formula, symmetry, case, experiment, method, remark, result
Ge1 Pb6 Sn1, "P4̄2m, #111", "biaxial ε∥ = -0.75%, (001) plane", -, PBE, -, average volume per atom 40 A^3/atom
hafnium zirconate, "Pc, #7", "biaxial ε∥ = -1%, (100) plane", -, LDA, doubtful, reciprocal of the direction-averaged inverse hole effective mass 2.748 m_e
manganese(IV) oxide, "Pa3̄, #205", FM, -, PBE+U, -, magnetic moment per atom 1.0 μB/atom
Cl1 H2 Na1 O1, "Cmcm, #63", under an applied pressure of 3 GPa, -, PBEsol, -, theoretical Eg 5.4 eV
Hf1 O6 W1 Yb1, "P4mm, #99", -, -, r²SCAN, -, electronic DOS in a window of about ±0.2 eV centered on the Fermi energy 0.631 states/eV per atom
Fe5 N6 Sn1, "C2/m, #12", -, -, PBEsol, -, mean distance between the iron site and the 6 closest atoms 2.070 Å
Al2 La1 Lu1 O6, "I4̄2m, #121", "biaxial ε∥ = -0.75%, (001) plane", -, PBE, -, strain component in the direction normal to (001) 0.572 %
Nb1 O6 Sr2 Ti1, "P4/mmm, #123", -, -, TPSS, -, electronic DOS in a window of about ±0.2 eV centered on the Fermi energy 0.189 states/eV per atom
trigonal Se, P3221, -, volume 27.10 Å³/atom (diffraction), PBE+D3, -, average volume per atom 26 A^3/atom
Mo4AlC3, P63/mmc, -, -, PET-OMat-S (machine-learned potential), -, arithmetic mean of the Voigt and Reuss shear moduli 116.1 GPa; VRH Young's modulus 294.7 GPa; elastic tensor component C11 358.0 GPa; elastic tensor component C12 125.3 GPa; elastic tensor component C13 146.4 GPa; elastic tensor component C33 365.3 GPa
Co1 Ni1 Pt2, "Pmmm, #47", -, -, PBEsol, -, average volume per atom 13 A^3/atom
cubic germanium(II) telluride, "Fm3̄m, #225", -, "GeTe (amorphous): optical gap 0.7 eV (298 K, Tauc extrapolation, optical absorption)", GW (G0W0@PBE), -, theoretical Eg 0.5 eV